When WC-type molybdenum mononitride is calculated with DFT-r2SCAN, the crystallographic density D_x is 9.06 g/cm3, the cohesive energy is 5.62 eV atom⁻¹ and the N(E_F) is 0.53 per eV per atom. In the lab, MoN (phase not stated) shows a density of 9180 kg/m³. When KY(CO3)F2 [#160] is calculated with DFT-r2SCAN, the ΔE_f is -2.88 eV atom⁻¹. When ScZr2N3 [I4/mmm] is calculated with DFT-r2SCAN, the ΔE_f is -2.05 eV atom⁻¹. When potassium lanthanum fluoride [#141] is calculated with DFT-r2SCAN, the V/N is 17.0 Å³ per atom. We ran r2SCAN+rVV10 on BaMg2P2 [#164] (remark: without LO-TO splitting) and found that its highest-frequency Γ mode without LO–TO splitting is 313 cm^-1. We ran DFT-r2SCAN on YSiB3O8 [#14] and found that its crystallographic density D_x is 3.73 g/cm3, its decomposition energy ΔE_d (compound minus competing phases) is -4 meV atom⁻¹ and its cohesive energy is 6.84 eV atom⁻¹. We ran HSE06 with spin-orbit coupling on Pb2ThS4 [#122] and found that its offset of the lowest direct bandgap above the fundamental bandgap (HSE06 hybrid functional with spin–orbit interaction) is 0.39 eV and its spin–orbit lowering of the HSE06 gap E_g is 0.63 eV. When LiNiSb [#215] is calculated with DFT-r2SCAN, the mean absorption cross section per unit volume of a small sphere in water at wavelengths from 700 to 1350 nm is 6.9 μm² per μm³ and the mean absorption cross section per unit volume of a small sphere in water at wavelengths from 400 to 700 nm is 32.0 μm² per μm³. When tin(II) chloride fluoride [#62] is calculated with r2SCAN+rVV10, the V/N is 23.0 Å³ per atom. Measurements on it find a volume of 22.59 Å³/atom (diffraction). We ran r2SCAN+rVV10, from the Fermi surface on Th2AlH4 [#140] and found that its mean plasma frequency is 3.39 eV. When silicon diphosphide [#164] is calculated with time-dependent LDA, the energy of the dominant peak in the electron energy-loss spectrum from time-dependent DFT is 20.0 eV. When Tl2Te3(PF6)2 [P1] is calculated with r2SCAN+rVV10, the V/N is 19.1 Å³ per atom. We ran isotropic Eliashberg theory in r2SCAN on KCu4Se3 [#123] and found that its isotropic Eliashberg T_c is 0.0 K. We ran r2SCAN+rVV10 on SnTaSe2 [#187] and found that its ΔE_f is -0.70 eV atom⁻¹. When Li2SeO4 [R-3] is calculated with DFT-r2SCAN, the ΔE_f is -1.57 eV atom⁻¹. Experimentally, it has a formation enthalpy of -1127.7 kJ/mol (single crystal, 298.15 K, solution calorimetry). When LiNbO3-type zinc metagermanate [#161] is calculated with DFT-HSE06, the computed E_g^dir is 3.72 eV, the crystallographic density D_x is 6.53 g/cm3 and the decomposition energy ΔE_d (compound minus competing phases) is 110 meV atom⁻¹.